{"compound": "PtO₂ (platinic oxide)", "space_group": "No. 186", "system": "(0001) plane strained biaxially by -1%", "method": "B3LYP", "computed smallest direct gap [eV]": 3.839}
{"compound": "La₃YO₄Br₂I₂", "space_group": "No. 107", "method": "rVV10", "electron effective mass [m_e]": 1.02}
{"compound": "SiGe", "space_group": "R-3m", "system": "+1.5% biaxial strain in the (0001) plane, other dimensions held", "method": "B1WC", "computed smallest direct gap [eV]": 1.044}
{"compound": "Cu3In", "space_group": "I4/mmm", "method": "hybrid DFT (HSE06)", "remark": "without LO-TO splitting", "highest zone-center phonon [cm-1]": 200}
{"compound": "Mo2Ru4RhAl", "space_group": "R-3m", "method": "DFT-PBEsol", "density of states within about 0.2 eV of the Fermi level [states/eV per atom]": 0.504, "shear modulus (Hill average) [GPa]": 113.3, "Young's modulus (Hill average) [GPa]": 299.0, "elastic constant C11 [GPa]": 486.0, "elastic constant C12 [GPa]": 240.4, "elastic constant C13 [GPa]": 142.9}
{"compound": "YZrCu", "space_group": "No. 129", "method": "DFT (LDA)", "density of states within about 0.2 eV of the Fermi level [states/eV per atom]": 0.812}
{"compound": "K2SrI4", "space_group": "C2/m", "method": "MS1", "remark": "doubtful", "hole mass (harmonic mean over directions) [m_e]": 2.165}
{"compound": "TiNbMo₄", "space_group": "No. 216", "method": "hybrid DFT (HSE06)", "density of states within about 0.2 eV of the Fermi level [states/eV per atom]": 0.475, "shear modulus (Hill average) [GPa]": 75.58, "Young's modulus (Hill average) [GPa]": 204.6, "elastic constant C11 [GPa]": 312.1, "elastic constant C12 [GPa]": 192.6, "elastic constant C44 [GPa]": 88.42}
{"compound": "open-framework Si (Si24)", "space_group": "Cmcm", "system": "-1% biaxial strain in the (010) plane", "method": "DD-r²SCANH", "computed smallest direct gap [eV]": 1.171, "observed": "unstrained Si (Cmcm): smallest direct gap 1.51 eV (single crystal, optical absorption)"}
{"compound": "In3GaP3Sb", "space_group": "R3m", "system": "+3% uniaxial strain along [1-100]", "method": "DFT (r2SCAN)", "volume [Å³/atom]": 26.9}
{"compound": "L-Mg₂NF", "system": "at a pressure of 10 GPa", "method": "vdW-DF-C09", "volume [Å³/atom]": 10.2, "observed": "Mg2NF (I41/amd) at ambient pressure: volume 11.00 Å³/atom (diffraction)"}
{"compound": "LiSO₃F (lithium fluorosulfate)", "space_group": "No. 12", "system": "(001) biaxial strain, ε_∥ = +1.5%, ε_⊥ = 0", "method": "rVV10", "energy relative to the unstrained cell [meV/atom]": 1.000, "mean in-plane stress, positive in tension [GPa]": 0.816}